First-principles data

formula & symmetry & case & method & remark & result & observed \\
\hline
Hf3Zr2N5 & I4/mmm & strained +4.5% in shear between [100] and [001] & r²SCAN & - & DOS within ~0.2 eV of E_F 0.292 states/eV per atom & - \\
HfN & Fm-3m & on the lattice of NbN & LDA & - & DOS within ~0.2 eV of E_F 0.266 states/eV per atom; average Fermi velocity 12.05 10⁵ m/s & - \\
bcc nickel & - & - & PBE & - & DOS within ~0.2 eV of E_F 1.637 states/eV per atom; average Fermi velocity 2.694 10⁵ m/s; degree of spin polarisation around E_F -68.69 %; max. atomic spin moment m_s 0.613 μ_B & Ni (fcc, Fm-3m): ordered moment = 0.6 μB (for Ni, 0 K, neutron diffraction) \\
GeNi2O4 & I-42m & cell parameters taken from GeCu2O4 & AM05 & doubtful & DOS within ~0.2 eV of E_F 0.645 states/eV per atom; degree of spin polarisation around E_F -18.59 % & - \\
PtSn4 & Ccce & - & PBE & - & DOS within ~0.2 eV of E_F 0.338 states/eV per atom & - \\
TiN & Fm-3m & on the lattice of ZrN & AM05 & - & DOS within ~0.2 eV of E_F 0.574 states/eV per atom; average Fermi velocity 5.592 10⁵ m/s & - \\
ZnSe & Fm-3m & - & PBEsol & - & DOS within ~0.2 eV of E_F 0.294 states/eV per atom; average Fermi velocity 4.976 10⁵ m/s; G_H 38.69 GPa; E_VRH 100.4 GPa; elastic tensor component C11 140.4 GPa; elastic tensor component C12 53.78 GPa & ZnSe (F-43m): shear modulus = 29.1 GPa, Young's modulus = 75.4 GPa (polycrystal, ultrasonic pulse-echo overlap) \\
Au4CuIn2Sn & Pmm2 & P = 4 GPa & r²SCAN & - & DOS within ~0.2 eV of E_F 0.322 states/eV per atom & - \\
Ba2SbTaO6 & P4/mmm & - & PBE & - & DOS within ~0.2 eV of E_F 0.106 states/eV per atom & - \\
Ni4GeSi3 & Pm & - & LAK & - & DOS within ~0.2 eV of E_F 0.255 states/eV per atom & - \\
WSiC2 & P3m1 & strained +3% in shear between [11-20] and [1-100] & PW91 & - & DOS within ~0.2 eV of E_F 0.381 states/eV per atom & - \\
TaMnB2 & Amm2 & (010) in-plane biaxial strain of -0.75% & r²SCAN & - & DOS within ~0.2 eV of E_F 0.254 states/eV per atom; average Fermi velocity 4.102 10⁵ m/s; degree of spin polarisation around E_F 15.99 %; max. atomic spin moment m_s 2.366 μ_B & - \\
HgBe3S2Te2 & P3m1 & - & PBEsol & - & DOS within ~0.2 eV of E_F 0.224 states/eV per atom & - \\
RbLaMn4As4 & C2/m & - & PBE & doubtful & DOS within ~0.2 eV of E_F 0.226 states/eV per atom & - \\
LiFeP & P4/nmm & uniaxial strain ε = +1.5% along [001] & r²SCAN & - & DOS within ~0.2 eV of E_F 0.486 states/eV per atom; E_strain 0.969 meV atom⁻¹; stress along the uniaxial loading direction (positive for tension) 1.489 GPa & - \\
Pt2CuAl5 & Pm & (010)-plane biaxial strain: +3%, cell clamped out of plane & r²SCAN & - & DOS within ~0.2 eV of E_F 0.289 states/eV per atom; average in-plane stress (tensile positive) 8.582 GPa & - \\